## As2Be2Mg in #164
revPBE results
cell volume per atom: 16.5 Å³/atom

## Cu2InO4Sc in #164
DFT (r2SCAN) results
cell volume per atom: 13.2 Å³/atom

## carborundum (SiC) in #194
non-SCC DFTB (tight binding) results
cell volume per atom: 11.5 Å³/atom
experiment: SiC (24-layer polytype, R3m): volume = 10.37 Å³/atom (diffraction)

## baddeleyite-type NNbO, uniaxial [001] strain of -1.5%
DFT (PBE) results
cell volume per atom: 10.7 Å³/atom
experiment: unstrained NNbO (P21/c): volume = 10.65 Å³/atom (diffraction)

## alpha-quartz silicon(IV) oxide, under biaxial strain of +2% in the (0001) plane
PET-OMAD-S+D3(BJ) (machine-learned potential) results
cell volume per atom: 12.8 Å³/atom
experiment: unstrained SiO2 (P3221): volume = 12.55 Å³/atom (diffraction)

## elemental rubidium (Rb) in #229, uniaxial [001] strain of +3%
PET-OMAD-S (machine-learned potential) results
cell volume per atom: 83.5 Å³/atom
experiment: unstrained Rb (Im-3m): volume = 88.14 Å³/atom (77 K, diffraction)

## CoRuSi2 in #123
MACE-MPA-0 (machine-learned potential) results
cell volume per atom: 11.6 Å³/atom

## ditungsten nitride (W2N) in #141
DFT (PBEsol) results
cell volume per atom: 11.9 Å³/atom

## Ba3O9SnZr2 in #65, at 10 gigapascals
DFT (r2SCAN) results
cell volume per atom: 13.9 Å³/atom

## Pt5Sr2Zn5 in #38
PET-OMAD-S (machine-learned potential) results
cell volume per atom: 17.9 Å³/atom

## silver indium ditelluride (AgInTe2) in #115, at 1.5 gigapascals
DFT (PBEsol) results
cell volume per atom: 32.7 Å³/atom
experiment: AgInTe2 (I-42d) at ambient pressure: volume = 33.02 Å³/atom (diffraction)

## Ta4WTi2C7 in Cm, -0.8% biaxial strain in the (001) plane
DFT (r2SCAN) results
cell volume per atom: 10.7 Å³/atom

## NiSi8Ti7 in #6
DFT (PBEsol) results
cell volume per atom: 14.2 Å³/atom

## BaCa2OPb in #123
DFT (PBE) results
cell volume per atom: 27.3 Å³/atom

## AlCu in #221
DFT (PBEsol) results
cell volume per atom: 13.0 Å³/atom
experiment: AlCu (C2/m): volume = 14.03 Å³/atom (diffraction)

## GeBiInSe4 in I-4m2, at 2 GPa
PET-OMAD-S (machine-learned potential) results
cell volume per atom: 24.8 Å³/atom

## FeLiP in #129, uniaxial [001] strain of +3%
DFT (PBEsol) results
cell volume per atom: 13.2 Å³/atom

## AlN3Sc2 in #164
PW91 results
cell volume per atom: 10.5 Å³/atom

## Be3MgO4 in Amm2
MACE-MPA-0 (machine-learned potential) results
cell volume per atom: 8.6 Å³/atom

## face-centered cubic gold
revPBE results
cell volume per atom: 18.5 Å³/atom
experiment: volume = 16.88 Å³/atom (293 K, diffraction)

## A15 Cr3Pt in #223, relaxed from P42/mmc
SevenNet-l3i5 (machine-learned potential) results
cell volume per atom: 12.8 Å³/atom
experiment: volume = 13.08 Å³/atom (diffraction)

## CoFe in #221
DFT (PBE) results
cell volume per atom: 11.6 Å³/atom
experiment: volume = 11.66 Å³/atom (diffraction)

## TiTaW2Mo4 in P4/mmm, +1.5% biaxial strain in the (001) plane
EAM (force field) results
cell volume per atom: 16.5 Å³/atom

## CuSiN2 in Pna21, at 2.5 GPa
SevenNet-l3i5 (machine-learned potential) results
cell volume per atom: 10.2 Å³/atom